First-principles data

r2SCAN meta-GGA predicts that ordered In0.5Ga0.5N (I-42d) has a theoretical direct band gap of 0.77 eV. In experiments on In0.5Ga0.5N (alloy, wurtzite, P63mc), the band gap is 1.75 eV (film, 295 K, optical absorption).
HSE06 hybrid DFT gives BaB2O4 (P21/c) a theoretical direct band gap of 6.79 eV.
HSE06 hybrid DFT predicts that ThTe2 (Pnma) has a theoretical direct band gap of 1.95 eV and a theoretical Eg^SOC of 1.68 eV.
HSE06 hybrid DFT predicts that MgAl2O4 (Cmm2) has a theoretical direct band gap of 6.71 eV and a ρ_calc of 3.59 g/cm^3. When MgAl2O4 (spinel, Fd-3m) is measured, the density is 3.58 g/cm³.
HSE06 hybrid DFT gives NaSn2As3 (Cmc21) a theoretical direct band gap of 0.93 eV and a theoretical Eg^SOC of 0.86 eV.
HSE06 hybrid DFT predicts that MgHf(BO3)2 (R-3) has a theoretical direct band gap of 6.95 eV.
HSE06 hybrid DFT gives RbMg6(BF4)F12 (C2/m) a theoretical direct band gap of 8.66 eV.
HSE06 hybrid DFT gives marcasite-type RuP2 (Pnnm) a theoretical direct band gap of 1.78 eV.